Calculated properties

rigid-ion Morse (force field) gives ordered Sr<sub>0.5</sub>Ca<sub>0.5</sub>O (Pnma, no. 62) an incompressibility of 81 GPa.

PET-OMAD-S (machine-learned potential) gives the rhenium arsenide Re<sub>5</sub>As<sub>4</sub> (I4/m, no. 87) a minimum optical phonon frequency ω<sub>min</sub> at the Γ point (imaginary modes negative) of 103.7 cm^-1.

DFT-PBEsol gives hcp Co (P63/mmc) (remark: without LO-TO splitting) an ω<sub>max</sub>(Γ) of 270 cm^-1.

HSE06@PBE gives the lithium arsenide Li<sub>3</sub>As (Fm-3m, no. 225) a theoretical direct band gap of 3.104 eV.

HSE06@PBE predicts that ordered Ga<sub>0.5</sub>Al<sub>1.5</sub>O<sub>3</sub> (R3, no. 146) (-1% uniaxial strain along [11-20]) (remark: doubtful: the step to a band edge, which was taken from another method's bands, may not hold here) has a theoretical bandgap energy of 6.7 eV. In the lab, Ga0.5Al1.5O3 (alloy, R-3c) shows a band gap of 7.88 eV (film, XPS energy-loss onset).

DFT (r2SCAN) predicts that Ge<sub>2</sub>Sb<sub>2</sub>SeTe<sub>4</sub> (Cm, no. 8) has a V/N of 31 Å³/atom.

PBE+U gives intermetallic GdRhIn<sub>4</sub> (Pmma, no. 51) a lattice parameter a of 8.559 Å, a lattice parameter b of 4.381 Å and a lattice parameter c of 7.428 Å.

PET-OMat-S (machine-learned potential) predicts that intermetallic TiTaCo<sub>6</sub> (P4/mmm, no. 123) (+3.38% shear strain between [110] and [001]) has a strain energy of 6.620 meV/atom and a shear stress of 5.283 GPa.

DFT-PBEsol gives YIn2Cu3O6 (C2/m) (+1.2% uniaxial strain along [001]) a strain energy of 0.687 meV/atom and a stress along the uniaxial loading direction (positive for tension) of 1.383 GPa.

SevenNet-0 (machine-learned potential) gives the lead zirconium titanium oxide Pb<sub>3</sub>ZrTi<sub>2</sub>O<sub>9</sub> (Cmm2, no. 35) a G<sub>H</sub> of 33.93 GPa, a modulus of elasticity (Hill average) of 86.46 GPa, a ν<sub>VRH</sub> of 0.274, a longitudinal sound velocity v<sub>l</sub> (polycrystalline) of 3.833 km/s, a shear sound speed (polycrystalline) of 2.139 km/s and a θ<sub>D</sub> from the mean sound velocity of 292.6 K.

PET-OMat-S (machine-learned potential) predicts that the strontium niobium carbide SrNb<sub>2</sub>C<sub>2</sub> (P2/m, no. 10) (-3% biaxial strain in the (001) plane) has a strain energy of 20.96 meV/atom and a mean in-plane normal stress in the tension-positive convention of -6.643 GPa.

DFT (r2SCAN) gives ordered Zr<sub>0.25</sub>Ti<sub>0.75</sub>O<sub>2</sub> (P-4m2, no. 115) (-3.6% biaxial strain in the (110) plane) an average electron effective mass of 0.69 m_0.

r2SCAN+rVV10 predicts that Ta<sub>2</sub>VCN<sub>2</sub> (Amm2, no. 38) has an average DOS within approximately ±0.2 eV of the Fermi level of 0.182 states/eV per atom.

PET-OMAD-S (machine-learned potential) predicts that ordered Sc<sub>0.5</sub>In<sub>0.25</sub>Ga<sub>0.25</sub>N (Pmm2, no. 25) (+0.5% biaxial strain in the (001) plane) has a V/N of 11 Å³/atom.

PBE+U gives NiSnP<sub>2</sub>O<sub>8</sub> (Pmc2<sub>1</sub>, no. 26) a highest spin moment of any atom of 1.830 μB.

DFT (LDA) gives the cobalt silver carbide CoAgC<sub>2</sub> (Amm2, no. 38) a theoretical bandgap energy of 0.0 eV.

DFT-PBE predicts that the iron manganese tin oxide FeMn<sub>2</sub>SnO<sub>6</sub> (R3, no. 146) (remark: not the ground state) has an average DOS within approximately ±0.2 eV of the Fermi level of 0.649 states/eV per atom, a spin polarization near the Fermi level of -67.97 % and a highest spin moment of any atom of 4.294 μB.

DFT-PBE predicts that intermetallic Ag<sub>3</sub>Cu<sub>3</sub>Sn<sub>2</sub> (Pm, no. 6) (+2% uniaxial strain along [001]) has an average DOS within approximately ±0.2 eV of the Fermi level of 0.283 states/eV per atom and a stress along the uniaxial loading direction (positive for tension) of 1.044 GPa.

hybrid DFT (HSE06) predicts that layered LCO has a theoretical bandgap energy of 4.1 eV.

DFT (r2SCAN) predicts that Sr<sub>2</sub>NiTeO<sub>6</sub> (I4/m, no. 87) (remark: not the ground state; doubtful: it includes the strain energy of another functional's geometry) has a ΔE<sub>f</sub> of -2.1 eV/atom.

PBE+D3(BJ) gives CdZnCl4 (C2/m) (+3% shear strain between [010] and [001]) a ⟨d<sub>NN</sub>⟩ of 2.497 Å, a shortest Cd–neighbor distance in the first coordination shell of 2.602 Å and a maximum first-shell bond length around cadmium of 2.652 Å.

SevenNet-0 (machine-learned potential) gives ordered W<sub>0.125</sub>Mo<sub>0.875</sub>N (Cm, no. 8) (remark: without LO-TO splitting) an ω<sub>max</sub>(Γ) of 642 cm^-1.

PET-OMat-S+D3(BJ) (machine-learned potential) gives the hafnium zirconium tin selenide HfZrSnSe<sub>6</sub> (P3m1, no. 156) (+2% biaxial strain in the (0001) plane, other dimensions held) a strain energy of 8.678 meV/atom and a mean in-plane normal stress in the tension-positive convention of 2.705 GPa.

DFT (r2SCAN) predicts that Fe2SnBi3O8 (Ama2) has a magnetic moment of 0.0 μB per atom.